{"compound": "Pb3 S4 Se1 Zn2", "space_group": "R3m", "method": "DFT-PBEsol", "average volume per atom [Å³ per atom]": 22.1}
{"compound": "CoPd2Zn", "space_group": "P4mm", "system": "-0.75% biaxial strain in the (001) plane", "method": "DFT (LDA)", "net magnetization [μB per atom]": 0.43}
{"compound": "Mg1 Mn3 S1 Se3", "space_group": "P3m1", "method": "DFT-PBEsol", "average volume per atom [Å³ per atom]": 24.2}
{"compound": "Li2 Na1 Rh3 Se6", "space_group": "R-3", "method": "DFT-PBEsol", "remark": "without LO-TO splitting", "highest optical phonon frequency at Γ [cm^-1]": 255}
{"compound": "KCO2H", "space_group": "Cmcm", "system": "biaxially strained by -2% in the (100) plane", "method": "DFT-r2SCAN", "average volume per atom [Å³ per atom]": 13.3}
{"compound": "Co1 Pt2 Sc3", "space_group": "P4/mmm", "system": "biaxially strained by +1.5% in the (001) plane", "method": "PBEsol+DMFT", "largest paramagnetic-state d-shell local moment at long times [Bohr magnetons]": 0.540, "largest equal-time local magnetic moment of any d shell [Bohr magnetons]": 1.526, "quasiparticle mass renormalization": 1.519}
{"compound": "B2 Ca1 Se4", "space_group": "Cccm", "method": "MS-PBEl", "E_form [eV atom⁻¹]": -0.69}
{"compound": "As1 K3 P2", "space_group": "C2/c", "system": "uniaxially strained by +1.6% along [100]", "method": "DFT (LDA)", "strain-induced change in total energy [meV per atom]": -0.060, "stress along the uniaxial loading direction (positive for tension) [GPa]": 0.082}
{"compound": "Au1 Ti3", "space_group": "Pm-3n", "system": "constrained to the Zr3Au lattice", "method": "PBEsol+DMFT", "theoretical band-gap energy [eV]": 0.00, "experimental value": "unstrained Au1 Ti3 (A15, Pm-3n): band gap = 0 eV (a metal, no gap)"}
{"compound": "InGa4P3Sb2", "space_group": "Imm2", "system": "+1.6% uniaxial strain along [001]", "method": "DFT-HSE06", "maximum first-shell In–neighbour separation r_max [Å]": 2.755, "average Poisson strain [%]": -0.464}
{"compound": "Al3 Pt1 Ru2", "space_group": "P4/mmm", "system": "at 5 gigapascals", "method": "DFT-PBEsol", "average volume per atom [Å³ per atom]": 13.2}
{"compound": "β-USi2", "space_group": "P6/mmm", "system": "biaxially strained by +3% in the (10-10) plane", "method": "WC", "D(E) averaged from about 0.2 eV below to about 0.2 eV above EF [states/eV per atom]": 1.811, "average Fermi velocity [10⁵ m/s]": 1.717, "electron spin polarization in an energy window around EF [%]": 46.01, "highest spin magnetic moment among all atomic sites [Bohr magnetons]": 1.364}
{"compound": "zircon-type LuPO4", "space_group": "I41/amd", "method": "DD-PBE0", "strong-absorption edge at α = 10 × 10⁴ cm⁻¹ [eV]": 9.736, "R(589 nm) [%]": 6.629, "refractive index n (λ = 589 nm)": 1.694, "optical extinction coefficient at a wavelength of 589 nm": 0.000, "refractive index n (λ = 193 nm)": 1.817, "optical extinction coefficient at a wavelength of 193 nm": 0.000, "experimental value": "refractive index = 1.675 (at 589 nm, in the basal plane)"}
{"compound": "ordered NbCoSi0.5Ge0.5", "space_group": "P-4m2", "system": "uniaxially strained by -2.4% along [001]", "method": "DFT-HSE06", "average Poisson strain [%]": 0.648}
{"compound": "F6 Mo1 Tl1", "space_group": "R-3", "method": "DFT-r2SCAN", "remark": "doubtful: it relaxed to a cell whose proportions differ from the given one's by over 8%", "theoretical band-gap energy [eV]": 0.00}
{"compound": "Cl6 Co1 Ni1", "space_group": "P-31m", "system": "uniaxially strained by +1% along [0001]", "method": "DFT (LDA)", "electron spin polarization in an energy window around EF [%]": 89.72, "highest spin magnetic moment among all atomic sites [Bohr magnetons]": 0.715}
{"compound": "LaMnTiSi2", "space_group": "I-4m2", "method": "DFT-r2SCAN", "remark": "doubtful", "compression modulus [GPa]": 92}
{"compound": "Ag1 Au1 K2 P2 Rb2", "space_group": "Pm", "method": "MACE-MPA-0 (machine-learned potential)", "average volume per atom [Å³ per atom]": 30.1}
{"compound": "PX-phase PbTiO3", "system": "at 5 gigapascals", "method": "DFT-PBEsol", "average volume per atom [Å³ per atom]": 13.5, "experimental value": "PbTiO3 (I4/m) at ambient pressure: volume = 14.65 Å³/atom (293 K, diffraction)"}
{"compound": "Ni5Pd", "space_group": "P4/mmm", "method": "PET-OMat-S (machine-learned potential)", "remark": "without LO-TO splitting", "highest optical phonon frequency at Γ [cm^-1]": 277}
{"compound": "Cl6 In1 Pb1 Sc1", "space_group": "P312", "method": "r²SCAN0", "theoretical direct band gap [eV]": 5.392}
{"compound": "ordered Cd0.75Zn0.25Se0.25Te0.75", "space_group": "P3m1", "method": "PET-OMat-S (machine-learned potential)", "average volume per atom [Å³ per atom]": 33.0}
{"compound": "Hg1 P2", "space_group": "P63/mmc", "system": "biaxially strained by +2% in the (0001) plane", "method": "HSE06+D3", "theoretical direct band gap [eV]": 0.841, "strain-induced change in total energy [meV per atom]": 7.172, "average in-plane stress (σxx + σyy)/2 (tensile > 0) [GPa]": 2.526}
{"compound": "Hf3 Sn1", "space_group": "Pm-3m", "method": "WC", "D(E) averaged from about 0.2 eV below to about 0.2 eV above EF [states/eV per atom]": 1.005, "average Fermi velocity [10⁵ m/s]": 3.096}
{"compound": "I3 In1 K1", "space_group": "R3", "method": "DFT-r2SCAN", "conduction-band effective mass [m0]": 0.39}
{"compound": "C20H14MnS10", "space_group": "P-1", "method": "CAM-B3LYP", "net magnetization [μB per atom]": 0.07}
{"compound": "Al1 B1 Ga4 P6", "space_group": "P3m1", "method": "GFN1-xTB (tight binding)", "compression modulus [GPa]": 78}
{"compound": "As2 Bi1 In1 Se2 Te4", "space_group": "Pm", "system": "biaxially strained by -3% in the (001) plane", "method": "r²SCAN+rVV10", "unit-cell edge length a [Å]": 7.120, "b-axis lattice constant [Å]": 3.971, "unit-cell edge length c [Å]": 20.33, "D_calc [g cm⁻³]": 6.663, "average distance from each atom to its closest neighbor [Å]": 2.759, "shortest bond length from Bi to its first coordination sphere [Å]": 2.799}
{"compound": "Sr", "space_group": "Im-3m", "system": "-1.5% biaxial strain in the (111) plane", "method": "optB88-vdW", "D(E) averaged from about 0.2 eV below to about 0.2 eV above EF [states/eV per atom]": 1.019, "average Fermi velocity [10⁵ m/s]": 3.144, "strain-induced change in total energy [meV per atom]": 2.483, "average in-plane stress (σxx + σyy)/2 (tensile > 0) [GPa]": -0.520}
{"compound": "F6 Pb1 Rb1 Rh1", "space_group": "F-43m", "system": "at 6 gigapascals", "method": "DFT-r2SCAN", "conduction-band effective mass [m0]": 1.08}
{"compound": "Ca2 Pt4 Si3 Ta1", "space_group": "P-4m2", "method": "DFT-r2SCAN", "unit-cell edge length a [Å]": 4.135, "unit-cell edge length c [Å]": 10.53, "D_calc [g cm⁻³]": 10.38, "average distance from each atom to its closest neighbor [Å]": 2.589}
{"compound": "Gd1 Te2", "space_group": "P4/nmm", "system": "ε = +2% along [001], all other strain components zero", "method": "DFT-HSE06", "theoretical band-gap energy [eV]": 0.00}